First-principles data

| Formula | Space group | System | lab value | Functional | Remark | Result |
|---|---|---|---|---|---|---|
| gray tin (Sn) | - | - | C11 70 GPa (inelastic neutron scattering data), C12 29.3 GPa (gray tin), C44 36.2 GPa (gray tin, 300 K); Sn (beta (white tin), I41/amd): Poisson's ratio 0.33; Sn (tetragonal, I41/amd): shear modulus 20.4 GPa (polycrystal), Young's modulus 49.9 GPa | MACE-MPA-0 (machine-learned potential) | - | Voigt–Reuss–Hill shear modulus 10.71 GPa; Young's modulus (Voigt–Reuss–Hill average) 29.25 GPa; elastic tensor component C11 48.07 GPa; elastic tensor component C12 30.22 GPa; elastic tensor component C44 12.10 GPa; Poisson's ratio (Hill) 0.365 |
| TaLuO4 | #119 | - | - | DFT-PBE | doubtful | Voigt–Reuss–Hill shear modulus 28.41 GPa; Young's modulus (Voigt–Reuss–Hill average) 80.68 GPa; Poisson's ratio (Hill) 0.420 |
| ordered In0.75Ga0.25As0.25Sb0.75 | #8 | - | - | PET-OMat-S (machine-learned potential) | - | Voigt–Reuss–Hill shear modulus 21.83 GPa; Young's modulus (Voigt–Reuss–Hill average) 55.65 GPa |
| vacancy-ordered double perovskite TiCs2Cl6 | - | - | - | DFT-r2SCAN | - | Voigt–Reuss–Hill shear modulus 6.46 GPa; Young's modulus (Voigt–Reuss–Hill average) 16.48 GPa; elastic tensor component C11 18.69 GPa; elastic tensor component C12 9.01 GPa; elastic tensor component C44 7.83 GPa |
| KC | #71 | - | - | DFT-PBEsol | - | Voigt–Reuss–Hill shear modulus 7.61 GPa; Young's modulus (Voigt–Reuss–Hill average) 20.44 GPa; total energy with respect to the I41/acd structure 1.620 meV atom⁻¹; Poisson's ratio (Hill) 0.343; polycrystalline longitudinal elastic wave velocity vl 4.349 km s⁻¹ |
| Au2Nb | #191 | at 3 GPa | - | MACE-MPA-0 (machine-learned potential) | - | Voigt–Reuss–Hill shear modulus 67.50 GPa; Young's modulus (Voigt–Reuss–Hill average) 183.7 GPa; elastic tensor component C11 334.1 GPa; elastic tensor component C12 191.2 GPa; elastic tensor component C13 126.5 GPa; elastic tensor component C33 416.8 GPa |
| PdFe4 | #69 | - | - | MACE-MPA-0 (machine-learned potential) | - | Voigt–Reuss–Hill shear modulus 64.49 GPa; Young's modulus (Voigt–Reuss–Hill average) 173.1 GPa; Poisson's ratio (Hill) 0.342; polycrystalline longitudinal elastic wave velocity vl 5.616 km s⁻¹; transverse wave speed cT in a polycrystalline solid 2.751 km s⁻¹; Debye temperature (elastic) 392.7 K |
| Cd2SeTe | R3m | - | - | DFT-PBEsol | - | Voigt–Reuss–Hill shear modulus 14.90 GPa; Young's modulus (Voigt–Reuss–Hill average) 40.40 GPa; total energy with respect to the P3m1 structure -2.33 meV atom⁻¹; Poisson's ratio (Hill) 0.355; polycrystalline longitudinal elastic wave velocity vl 3.385 km s⁻¹ |